## W2B (I4/mcm), +1.8% shear strain between [001] and [100]
r²SCAN results
density of states within about 0.2 eV of the Fermi level: 0.529 states/eV per atom
energy relative to the unstrained cell: 2.088 meV/atom
shear stress: 3.030 GPa

## Sn$_2$NbSe$_6$ (C2/m), at 0.5 GPa
rVV10 results
density of states within about 0.2 eV of the Fermi level: 0.249 states/eV per atom

## NiPd$_2$Fe (P2/m), at 8 GPa
DFT-LDA results
density of states within about 0.2 eV of the Fermi level: 1.003 states/eV per atom
mean Fermi velocity: 2.961 10⁵ m/s
spin polarisation near the Fermi level: -68.00 %
largest spin moment on one atom: 2.914 μB

## Pd6BiTe2 (I4mm)
TM results
density of states within about 0.2 eV of the Fermi level: 0.572 states/eV per atom

## Ag$_2$Cu$_3$Rh (Amm2)
r²SCAN+rVV10 results
density of states within about 0.2 eV of the Fermi level: 0.345 states/eV per atom

## MoTiCN (R3m), at 3 GPa
DFT-LDA results
density of states within about 0.2 eV of the Fermi level: 0.384 states/eV per atom
mean Fermi velocity: 5.421 10⁵ m/s

## Sr2WInO6 (Fm-3m)
r²SCAN results
remark: doubtful: the average over energy may be far from the value at the Fermi level itself, and can even change the other way
density of states within about 0.2 eV of the Fermi level: 0.759 states/eV per atom

## Ru2Rh2Cu2AlGa (P4mm)
GGA-PBEsol results
density of states within about 0.2 eV of the Fermi level: 1.255 states/eV per atom

## WN (P6$_3$/mmc), on the lattice of NbN
r²SCAN results
density of states within about 0.2 eV of the Fermi level: 0.484 states/eV per atom

## La2Ni3 (Cmce), +2% uniaxial strain along [001], other dimensions held
MS2 results
density of states within about 0.2 eV of the Fermi level: 0.814 states/eV per atom

## CuO$_2$F (C222$_1$), -2% biaxial strain in the (001) plane
r²SCAN+D3(BJ) results
density of states within about 0.2 eV of the Fermi level: 0.164 states/eV per atom
energy relative to the unstrained cell: 4.504 meV/atom
mean in-plane stress, positive in tension: -3.199 GPa

## Fe$_5$Sc (P6/mmm)
r²SCAN results
density of states within about 0.2 eV of the Fermi level: 0.838 states/eV per atom
spin polarisation near the Fermi level: -64.58 %
largest spin moment on one atom: 2.621 μB

## beta-ZrSi (Cmcm), +0.75% uniaxial strain along [100]
DFT-LDA results
density of states within about 0.2 eV of the Fermi level: 0.261 states/eV per atom
mean Fermi velocity: 4.940 10⁵ m/s
energy relative to the unstrained cell: 0.469 meV/atom
uniaxial stress, positive in tension: 1.296 GPa

## NiPd$_2$Si$_4$ (C2/m)
mTASK results
density of states within about 0.2 eV of the Fermi level: 0.295 states/eV per atom

## TiZr$_4$YGe$_4$ (P4/m)
rMS-RPBEl results
density of states within about 0.2 eV of the Fermi level: 0.928 states/eV per atom

## SnPt2SSe5 (P3m1)
DFT-LDA results
density of states within about 0.2 eV of the Fermi level: 0.166 states/eV per atom

## BiSn$_3$ (I-42d)
AM05 results
density of states within about 0.2 eV of the Fermi level: 0.492 states/eV per atom

## CoNi (Pm-3m)
HSE results
density of states within about 0.2 eV of the Fermi level: 0.605 states/eV per atom
spin polarisation near the Fermi level: -63.23 %
largest spin moment on one atom: 2.151 μB
measured: CoNi (alloy, Fm-3m): ordered moment = 1.8 μB (for Co, neutron diffuse scattering)

## Zn$_3$AuMg$_2$ (R-3m)
r²SCAN results
density of states within about 0.2 eV of the Fermi level: 0.250 states/eV per atom

## Ag$_3$Cd (P6$_3$/mmc), +0.75% biaxial strain in the (0001) plane
GGA-PBEsol results
density of states within about 0.2 eV of the Fermi level: 0.252 states/eV per atom
energy relative to the unstrained cell: 0.711 meV/atom
mean in-plane stress, positive in tension: 1.082 GPa

## IrCu4Al5 (C2/m)
r²SCAN results
density of states within about 0.2 eV of the Fermi level: 0.260 states/eV per atom
shear modulus (Hill average): 78.71 GPa
Young's modulus (Hill average): 198.9 GPa
Poisson's ratio (Hill average): 0.264
longitudinal speed of sound in a polycrystal: 5.966 km/s
transverse speed of sound in a polycrystal: 3.380 km/s

## Co$_2$UGe$_2$ (I4/mmm)
WC results
remark: doubtful: the cells may be in different spin or electronic states, so their differences needn't come from the stated change
density of states within about 0.2 eV of the Fermi level: 2.734 states/eV per atom
largest spin moment on one atom: 0.000 μB

## Al$_4$CoRu$_2$ (R-3m)
HSE results
density of states within about 0.2 eV of the Fermi level: 0.281 states/eV per atom
shear modulus (Hill average): 76.59 GPa
Young's modulus (Hill average): 200.0 GPa
elastic constant C11: 288.0 GPa
elastic constant C12: 125.6 GPa
elastic constant C13: 105.0 GPa

## ε-TiO
GGA-PBEsol results
remark: doubtful: the average over energy may be far from the value at the Fermi level itself, and can even change the other way
density of states within about 0.2 eV of the Fermi level: 0.152 states/eV per atom